DFT results

AsP₃ (space group R3, rhombohedral); r2SCAN meta-GGA; lattice constant a: 7.917 Å; length of lattice vector c: 4.564 Å
Si (space group P43212); HSE06 hybrid DFT; atomic volume: 18.0 Å^3/atom; vs observed: Si (Fd-3m): volume = 20.02 Å³/atom (300 K, diffraction)
BaVRuO6 (space group P312), (11-20) surface, 10.2 Å film; r2SCAN meta-GGA (remark: not the ground state); theoretical band-gap energy: 0.85 eV
zinc-blende GaN (space group F4̄3m, cubic), Zr atom occupying a Ga lattice site, sublattice concentration 1/16; AM05; theoretical maximum bandgap in the neighbourhood of the Fermi energy: 1.872 eV; theoretical E_LUMO − E_HOMO: 0.000 eV; vs observed: undoped GaN (zincblende, F-43m): band gap = 3.3 eV (0 K)